First-principles data

When STeZn₂ (P3m1) (+3% equibiaxial strain in (0001), other strain components zero) is calculated with SCAN, the calculated smallest direct gap is 0.617 eV.
We ran HSE06@PBE on rock-salt RbF (Fm-3m) and found that its calculated smallest direct gap is 7.963 eV. Measurements on it find a band gap of 10.4 eV.
When NaSbSe2 (R-3m) is calculated with hybrid DFT (HSE06), the calculated smallest direct gap is 1.424 eV. Experiment gives NaSbSe2 (Fm-3m) a band gap of 1.3 eV (298 K, approximate).
We ran hybrid DFT (HSE06) on ScSe₂Tl (R3̄m) and found that its calculated smallest direct gap is 2.015 eV.
We ran DFT (r2SCAN) on YScGa2N4 (P4mm) (on the lattice of YScIn2N4) and found that its calculated smallest direct gap is 0.526 eV.
When InN₂Sc (P4̄m2) is calculated with DFT (LDA), the calculated smallest direct gap is 2.063 eV.
When InAl2As3 (I-4m2) is calculated with AM05, the calculated smallest direct gap is 1.046 eV.
We ran hybrid DFT (HSE06) on NaCl-type magnesium selenide and found that its calculated smallest direct gap is 3.617 eV. Measurements on MgSe (zinc blende, F-43m) find a band gap of 4.05 eV (300 K).
When rock-salt NaCl (Fm-3m) is calculated with DFT (PBE), the calculated smallest direct gap is 5.013 eV. In the lab, it shows a band gap of 8.75 eV (rock salt, mostly low-temperature values).
We ran DFT (PBE) on 2H-copper scandium oxide and found that its calculated smallest direct gap is 2.393 eV. Experimentally, CuScO2 (3-layer polytype, R-3m) has an optical gap of 3.88 eV (powder, UV-vis absorption spectra).
When MgO (magnesium oxide) (Fm3̄m) (-3.6% equibiaxial strain in (111), other strain components zero) is calculated with hybrid DFT (HSE06), the calculated smallest direct gap is 7.112 eV. Experimentally, unstrained MgO (Fm-3m) has a band gap of 7.8 eV (direct).
When orthorhombic SiS2 (Ibam) (+3.6% uniaxial strain along [100]) is calculated with GW (G₀W₀@LDA), the calculated smallest direct gap is 4.624 eV.